DFT results

SnSi₄C₅ (No. 44) | HSE06@PBE | calculated E_gap 1.74 eV
L12 Ir₃Ta (No. 221), biaxial ε_∥ = +2.25%, (001) plane | GGA-PBEsol | DOS near E_F (about ±0.2 eV) 0.393 states/eV per atom | average Fermi velocity 5.867 10⁵ m/s | strain energy per atom 26.22 meV atom⁻¹ | half-trace of the in-plane stress tensor (compression negative) 12.50 GPa
berthierite (FeSb₂S₄), 4 GPa | r²SCAN | first-shell Fe bond distance (max.) 2.360 angstrom | volume change -7.158 %
sodium scandium bismuth arsenide (NaScBi₂As₂) (No. 25) | GGA-PBEsol | formation enthalpy -0.42 eV atom⁻¹
thallium aluminum fluoride (TlAlF₄) (No. 15) | HSE06@PBE | calculated direct band gap 5.487 eV
hafnium zirconium selenide (Hf₂Zr₃Se₁₀) (No. 12), uniaxial strain ∥ [010]: -0.75% | GGA-PBE | calculated E_gap 0.00 eV
CsCl-type RuTi | GGA-PBE | cell length a 3.081 angstrom | crystal density 8.459 g/cc | average nearest-neighbor distance 2.668 angstrom | distance from ruthenium to the closest atom in its first coordination shell 2.668 angstrom | first-shell Ru bond distance (max.) 2.668 angstrom; vs expt.: a = 3.067 Å (B2)
hafnium sulfide (HfS₂) (No. 194) | PBE+D3(BJ) | crystal density 6.280 g/cc | average nearest-neighbor distance 2.560 angstrom | cell length a 3.509 angstrom | lattice constant c 12.03 angstrom | minimum Hf–neighbor distance d_min 2.560 angstrom; vs expt.: HfS2 (hexagonal, P-3m1): density = 6.03 g/cm³ (theoretical density)
indium aluminum phosphide (InAlP₂) (No. 115), biaxial ε_∥ = -1%, (001) plane | HSE06@PBE | calculated direct band gap 2.191 eV; vs expt.: In0.5Al0.5P (zincblende random alloy, F-43m): smallest direct gap = 2.6 eV (film, low-temperature optical absorption)
Al4Te3 (R-3m) | PET-OMat-S (machine-learned potential) | V/N 24.8 Å³ per atom
SiC₃ (No. 115) | GGA-PBE | Debye temperature (elastic) 1447 K
LaOI (No. 129) | GGA-PBEsol (remark: doubtful) | static k value 11.1
Sn (No. 221) | PET-OMat-S (machine-learned potential) | V/N 29.4 Å³ per atom; vs expt.: Sn (I41/amd): volume = 27.06 Å³/atom (298 K, diffraction)
intermetallic TaFe₃ (No. 225) | WC | magnetic moment 1.27 Bohr magnetons per atom
Al₈Te₄Se₃S (No. 156), biaxial ε_∥ = -3.6%, (0001) plane | vdW-DF-cx | calculated E_gap 0.55 eV
zirconium telluride (Zr₂Te₃) (No. 148) | GGA-PBEsol | cell length a 6.825 angstrom | lattice constant c 20.13 angstrom | crystal density 6.936 g/cc | average nearest-neighbor distance 2.867 angstrom | distance from tellurium to the closest atom in its first coordination shell 2.852 angstrom | first-shell Te bond distance (max.) 2.921 angstrom
GeSiO4 (I-4m2) | PBE0@PBE | calculated direct band gap 6.841 eV
intermetallic PdNi₃Sn₄ (No. 6), biaxial ε_∥ = +2%, (100) plane | LDA (remark: doubtful) | strain energy per atom 4.160 meV atom⁻¹
NbTaLiNaO₆ (No. 146) | GGA-PBE | calculated E_gap 3.24 eV
intermetallic Ta₂NbWCo₁₂ (No. 139), biaxial ε_∥ = -0.8%, (001) plane | GGA-PBEsol | DOS near E_F (about ±0.4 eV) 0.965 states/eV per atom | strain energy per atom 2.235 meV atom⁻¹ | half-trace of the in-plane stress tensor (compression negative) -3.704 GPa
Mg₄SeTe₃ (No. 156) | GGA-PBE (remark: doubtful: it includes the strain energy of another functional's geometry) | formation enthalpy -0.96 eV atom⁻¹
rhombohedral TiBaO₃ | GGA-PBEsol (remark: doubtful) | CBM effective mass 0.91 m0; vs expt.: TiBaO3 (phase not stated): electron mass = 10 m_e (smallest effective mass, slightly oxygen-deficient)
intermetallic Ru₂NiAl₃ (No. 65), biaxial ε_∥ = +0.75%, (001) plane | SevenNet-l3i5 (machine-learned potential) | V/N 13.3 Å³ per atom
Sn₂Si₂CGe₃ (No. 160) | PET-MAD-S 1.6 (machine-learned potential) | softest optical mode frequency at q = 0 (negative if unstable) 41.59 1/cm
Hf₂P₃I₃ (No. 6), biaxial ε_∥ = +0.8%, (001) plane | LDA | DOS near E_F (about ±0.2 eV) 0.182 states/eV per atom
Al2GaP2As (P3m1), +1% uniaxial strain along [11-20] | GFN1-xTB (tight binding) | V/N 22.0 Å³ per atom
barium lanthanum manganese oxide (Ba₂LaMn₂O₇) (No. 139) | PBE+U | V/N 13.9 Å³ per atom
lead zinc selenide (Pb₂ZnSe₃) (No. 164) | GGA-PBE | crystal density 7.574 g/cc | average nearest-neighbor distance 2.919 angstrom | cell length a 4.178 angstrom | lattice constant c 10.39 angstrom | mean bond length between the Zn site and its 6 nearest neighbours 2.779 angstrom
V3Cr3Ga2 (Pmm2), +2.25% shear strain between [001] and [010] | PET-OMat-S (machine-learned potential) | strain energy per atom 1.578 meV atom⁻¹ | shear stress component 1.676 GPa
TiHfZrSr₃O₉ (No. 38), 6 GPa | r²SCAN | first-shell Sr bond distance (max.) 2.936 angstrom | volume change -3.170 %
yttrium scandium indium phosphide (YSc₂InP₄) (No. 139) | GGA-PBEsol | elastic stiffness c33 181.9 GPa | elastic stiffness c44 39.56 GPa | polycrystalline Poisson's ratio ν (Hill average) 0.272 | isotropic aggregate V_P 6.091 km s⁻¹ | isotropic aggregate V_S 3.407 km s⁻¹ | Debye temperature (elastic) 416.3 K
hafnium zirconium oxide (HfZrO₄) (No. 88) | GGA-PBEsol | softest optical mode frequency at q = 0 (negative if unstable) 85.90 1/cm | average ε_∞ 5.365 | mean long-wavelength refractive index 2.316 | optical birefringence (extraordinary minus ordinary) -0.115